As1 K1 Zn1 (space group P6_3/mmc), ε_[0001] = +1%, uniaxial
functional: PET-OMat-S (machine-learned potential)
mean κ_lat (T = 300 K): 3.185 W m⁻¹ K⁻¹
κ_L perpendicular to c at 300 K: 4.165 W m⁻¹ K⁻¹
lattice thermal conductivity κ_L along c at 300 K: 1.225 W m⁻¹ K⁻¹
average lattice thermal conductivity of the isotopically pure crystal at 300 K: 3.235 W m⁻¹ K⁻¹

alpha-quartz silicon(IV) oxide (space group P3_121), +1% equibiaxial strain in (0001)
functional: PET-OMat-S+D3(BJ) (machine-learned potential)
mean κ_lat (T = 300 K): 7.158 W m⁻¹ K⁻¹
κ_L perpendicular to c at 300 K: 5.410 W m⁻¹ K⁻¹
lattice thermal conductivity κ_L along c at 300 K: 10.65 W m⁻¹ K⁻¹
average lattice thermal conductivity of the isotopically pure crystal at 300 K: 7.176 W m⁻¹ K⁻¹
measured: unstrained SiO2 (P3221): thermal conductivity = 7.15 W/(m K) (powder, 295 K); unstrained SiO2 (quartz, P3121): thermal conductivity = 7.243 W/(m K) (single crystal, in the basal plane, 273 K), thermal conductivity = 11.4 W/(m K) (single crystal, along c, 273 K)

MgHgS2 (space group P-4m2), +1% biaxial strain in the (001) plane
functional: PET-OMat-S (machine-learned potential)
mean κ_lat (T = 300 K): 2.543 W m⁻¹ K⁻¹
κ_L perpendicular to c at 300 K: 3.154 W m⁻¹ K⁻¹
lattice thermal conductivity κ_L along c at 300 K: 1.320 W m⁻¹ K⁻¹
average lattice thermal conductivity of the isotopically pure crystal at 300 K: 2.580 W m⁻¹ K⁻¹

Al1 B1 P2 (space group P-4m2)
functional: DFT (PBEsol)
mean κ_lat (T = 300 K): 89.21 W m⁻¹ K⁻¹
κ_L perpendicular to c at 300 K: 96.96 W m⁻¹ K⁻¹
lattice thermal conductivity κ_L along c at 300 K: 73.71 W m⁻¹ K⁻¹
average lattice thermal conductivity of the isotopically pure crystal at 300 K: 90.47 W m⁻¹ K⁻¹